First-principles data

rhombohedral CaSnN2 (R-3m, #166) by r²SCANh -> calculated lowest direct bandgap 2.92 eV, density ρ 5.99 g/cm3, energy above the lowest-energy combination of other phases -82 meV per atom; vs observed: band gap 2.3 eV (UV-vis diffuse reflectance)
orthorhombic MnB2O4 (Pbcn, #60) by r²SCAN+U -> density ρ 3.27 g/cm3, energy above the lowest-energy combination of other phases 50 meV per atom
tetragonal CsTlF4 (I4_1/a, #88) by HSE06 -> calculated E_g 4.80 eV
monoclinic Bi2FeAlO6 (Pc, #7) by r²SCAN+U -> maximum atomic magnetic moment μ_max 3.89 μ_B, J_s 0.00 T, energy change from FM to the most stable non-FM ordering -165 meV per magnetic atom
monoclinic AcNi2Sn2 (C2/m, #12) by r2SCAN -> density ρ 8.89 g/cm3, energy above the lowest-energy combination of other phases 6 meV per atom, atomization energy per atom 4.40 eV atom⁻¹, DOS at the Fermi level 0.76 per eV per atom
cubic CsMnN2 (Fd-3m, #227) by r2SCAN -> ΔE_f -0.33 eV atom⁻¹
cubic Cu2TiGa (Fm-3m, #225) by r2SCAN -> B_0 152 GPa
monoclinic Cs4As2O7 (Cm, #8) by PBE -> V/N 25.9 Å³/atom
rhombohedral Mg(BrO3)2 (R-3, #148) by r2SCAN -> density ρ 3.46 g/cm3, atomization energy per atom 2.88 eV atom⁻¹
tetragonal MnFeCo2 (P4/mmm, #123) by r2SCAN -> magnetic moment 2.31 Bohr magnetons per atom
tetragonal CrSeBr (I4_1md, #109) by PBE -> maximum atomic magnetic moment μ_max 2.88 μ_B, J_s 0.49 T, energy change from FM to the most stable non-FM ordering 37 meV per magnetic atom
BiTeCl (P63mc) by HSE06 -> calculated E_g 1.83 eV; vs observed: band gap 0.77 eV (an absorption edge that doping may raise slightly, at 5 K, by infrared transmission, on thin flakes)
rhombohedral GeTe by PBEsol -> density ρ 6.35 g/cm3; vs observed: density 6.19 g/cm³ (rhombohedral)
CuAu-ordered InGaSb2 (P-4m2) by r2SCAN -> magnetic moment 0.00 Bohr magnetons per atom
cubic Cs3Sb (Fm-3m) by r²SCAN+rVV10 -> B_0 13 GPa
trigonal AgSbP2S6 (P-31c, #163) by HSE06 -> calculated lowest direct bandgap 2.51 eV